Simulation summary

trigonal Ca2H2Br in P-3m1 by DFT (LDA) → volume 17.0 Å³ per atom
Ba(OH)I in Pnma by r2SCAN+rVV10 → volume 24.6 Å³ per atom
cubic Ba3SbI3 in Pm-3m by r2SCAN+rVV10 → volume 48.5 Å³ per atom
monoclinic PdSe2 in P2_1/c by r2SCAN+rVV10 → volume 21.9 Å³ per atom; vs measured: PdSe2 (Pbca): volume 21.20 Å³/atom (diffraction)
hexagonal Nb3B5 in P-62m by DFT (r2SCAN) → volume 10.1 Å³ per atom
rhombohedral MoB2C in R-3m by DFT (r2SCAN) → volume 9.1 Å³ per atom
CaBi2SnI4 in P-3m1 by r2SCAN+rVV10 → volume 39.9 Å³ per atom
monoclinic TaCa2N3 in C2/m by DFT (LDA) → volume 12.3 Å³ per atom
monoclinic BaN2 in C2/c by r2SCAN+rVV10 → volume 18.1 Å³ per atom; vs measured: volume 18.39 Å³/atom (295 K, diffraction)
cubic Pd2As in Fm-3m by DFT (r2SCAN) → volume 16.9 Å³ per atom; vs measured: Pd2As (Cmc21): volume 14.98 Å³/atom (diffraction)
tetragonal ZnLiKTe2 in I-4m2 by DFT (r2SCAN) → volume 28.7 Å³ per atom
monoclinic YCCl in P2_1/c by r2SCAN+rVV10 → volume 20.0 Å³ per atom
hexagonal AgBa2LiAs2 in P-6m2 by DFT-PBE → volume 27.9 Å³ per atom
tetragonal SnAg2BaGe in I4mm by DFT-PBEsol → volume 24.0 Å³ per atom
orthorhombic Mn2TaB4 in Immm by DFT (r2SCAN) → volume 8.8 Å³ per atom
rhombohedral ZrAl4N5 in R3m by DFT (r2SCAN) → volume 10.9 Å³ per atom
rhombohedral Ca4RbP3 in R-3m by r2SCAN+rVV10 → volume 31.0 Å³ per atom
orthorhombic SnZnS2 in Pnma by DFT (r2SCAN) → volume 22.9 Å³ per atom
trigonal RbInSe2O6 in P-3m1 by hybrid DFT (HSE06) → volume 20.4 Å³ per atom; vs measured: RbInSe2O6 (Pnma): volume 16.77 Å³/atom (200 K, diffraction)
rhombohedral AlW2B6 in R-3m by DFT (r2SCAN) → volume 8.9 Å³ per atom
triclinic ZrCaF6 in P-1 by DFT (r2SCAN) → volume 12.5 Å³ per atom
tetragonal Al4Sr in I4/mmm by DFT (r2SCAN) → volume 22.2 Å³ per atom
Hg2Zn2(SO4)3 in Cmcm by r2SCAN+rVV10 → volume 13.2 Å³ per atom
trigonal H5OGe2Br in P3m1 by r2SCAN+rVV10 → volume 14.8 Å³ per atom
orthorhombic NiMo2VB3 in Cmcm by r2SCAN+rVV10 → volume 9.8 Å³ per atom
monoclinic V3H in C2/m by DFT (r2SCAN) → volume 10.6 Å³ per atom
tetragonal Fe2LuB2 in I4/mmm by DFT (r2SCAN) → volume 11.0 Å³ per atom
tetragonal ThYb in P4/mmm by r2SCAN+rVV10 → volume 30.7 Å³ per atom
trigonal ZrLi3P2 in P-3m1 by DFT-PBEsol → volume 13.9 Å³ per atom
tetragonal PtSr3 in I4/mcm by DFT-PBE → volume 35.9 Å³ per atom
cubic RhMg2Sb in Fm-3m by DFT (r2SCAN) → volume 18.3 Å³ per atom
CdSb4Se7 in P-3m1 by r2SCAN+D4 → volume 26.6 Å³ per atom